{"compound": "(001) ScAgSe2 surface", "space_group": "P2_12_12_1", "system": "13.1 Å film", "method": "HISS", "calculated VBM–CBM gap [eV]": 2.10}
{"compound": "V4Co3Ru", "space_group": "Im-3m", "method": "HSE06", "calculated VBM–CBM gap [eV]": 0.00}
{"compound": "(100) stannite Cu2HgGeTe4 surface", "system": "9.2 Å film", "method": "HSE06", "calculated VBM–CBM gap [eV]": 0.43}
{"compound": "(110) Ga2V2O7 surface", "space_group": "C2/m", "system": "9.7 Å film", "method": "PBEsol", "calculated VBM–CBM gap [eV]": 0.00}
{"compound": "Sc6IrO12", "space_group": "R-3", "method": "HISS", "calculated VBM–CBM gap [eV]": 2.91}
{"compound": "(100) scheelite-type RbO4I surface", "system": "9.0 Å film", "method": "PBEsol", "remark": "doubtful: two programs disagree under PBEsol", "calculated VBM–CBM gap [eV]": 1.84}
{"compound": "(11-20) Mg2NiSi surface", "space_group": "P6_3/mmc", "system": "10.2 Å film", "method": "HSE06", "calculated VBM–CBM gap [eV]": 0.00}
{"compound": "Cu2TeBr6", "space_group": "R-3", "system": "2D form, 1 layer", "method": "r2SCAN+D3(BJ)", "calculated VBM–CBM gap [eV]": 1.44}
{"compound": "TaNi", "space_group": "P4/nmm", "method": "WC", "calculated VBM–CBM gap [eV]": 0.00}
{"compound": "(10-10) ordered Sc0.5Ga0.5N surface", "space_group": "R-3m", "system": "5.4 Å film", "method": "HSE06", "calculated VBM–CBM gap [eV]": 1.82}
{"compound": "Al4PAsSb2", "space_group": "P3m1", "method": "r2SCAN", "calculated VBM–CBM gap [eV]": 0.77}
{"compound": "(100) NaPdTl2F6 surface", "space_group": "I4/mmm", "system": "5.9 Å film", "method": "PBEsol", "calculated VBM–CBM gap [eV]": 0.00}
{"compound": "(10-10) Sc3Zn4Si2 surface", "space_group": "P-62m", "system": "5.6 Å film", "method": "PBEsol", "calculated VBM–CBM gap [eV]": 0.00}
{"compound": "RhNiCu2", "space_group": "C2/m", "method": "HSE06", "calculated VBM–CBM gap [eV]": 0.00}
{"compound": "Sc2Se", "space_group": "Pnma", "method": "r2SCAN+D3(BJ)-ATM", "calculated VBM–CBM gap [eV]": 0.00}
{"compound": "NbPtSe2Te2", "system": "2D form", "method": "r2SCAN", "calculated VBM–CBM gap [eV]": 0.00}
{"compound": "(010) Au4CuGa surface", "space_group": "Cmmm", "system": "21.7 Å film", "method": "r2SCAN", "calculated VBM–CBM gap [eV]": 0.00}
{"compound": "PtGaS", "space_group": "P2_1", "method": "HISS", "calculated VBM–CBM gap [eV]": 0.81}
{"compound": "(100) In3Al2N2P3 surface", "space_group": "Imm2", "system": "3.8 Å film", "method": "HSE06", "calculated VBM–CBM gap [eV]": 1.65}
{"compound": "(10-10) Mg3Ir2PdIn3 surface", "space_group": "P-62m", "system": "19.9 Å film", "method": "HSE06", "calculated VBM–CBM gap [eV]": 0.00}
{"compound": "thallous thiocarbonate", "space_group": "C2/c", "method": "HSE06", "calculated VBM–CBM gap [eV]": 2.59}
{"compound": "(100) Mg2LaZn2 surface", "space_group": "I4/mmm", "system": "6.5 Å film", "method": "HSE12", "calculated VBM–CBM gap [eV]": 0.00}
{"compound": "TaRu", "space_group": "Cmmm", "system": "(100) surface, 12.2 Å film", "method": "HSE06", "calculated VBM–CBM gap [eV]": 0.00}
{"compound": "GaTaO4", "space_group": "Pna21", "system": "(010) surface, 9.3 Å film", "method": "r2SCAN", "calculated VBM–CBM gap [eV]": 3.80, "measured": "bulk GaTaO4 (P2/c): band gap 4.61 eV (powder, diffuse reflectance)"}
{"compound": "Gd2AgZn", "space_group": "P4/mmm", "method": "HSE06", "calculated VBM–CBM gap [eV]": 0.00}
{"compound": "InAuZrTe3", "space_group": "Cmcm", "system": "(010) surface, 14.9 Å film", "method": "r2SCAN", "calculated VBM–CBM gap [eV]": 0.00}
{"compound": "Pd8SeS", "space_group": "P-4", "method": "LDA", "calculated VBM–CBM gap [eV]": 0.00}
{"compound": "Zr2FeSi2", "space_group": "P4/mbm", "system": "(100) surface, 9.2 Å film", "method": "optB88-vdW", "calculated VBM–CBM gap [eV]": 0.00}
{"compound": "Al3GaGe2O10", "space_group": "Pnn2", "method": "HSE06", "calculated VBM–CBM gap [eV]": 5.40}
{"compound": "ScAl3As4S16", "space_group": "I-4", "method": "M05", "calculated VBM–CBM gap [eV]": 3.51}
{"compound": "ScSbSe2Te", "space_group": "Cm", "system": "sheet, 2 layers", "method": "r2SCAN+D3(BJ)", "calculated VBM–CBM gap [eV]": 0.27}
{"compound": "(11-20) Ba2AuCuAs2 surface", "space_group": "P-6m2", "system": "8.8 Å film", "method": "HSE06", "calculated VBM–CBM gap [eV]": 1.03}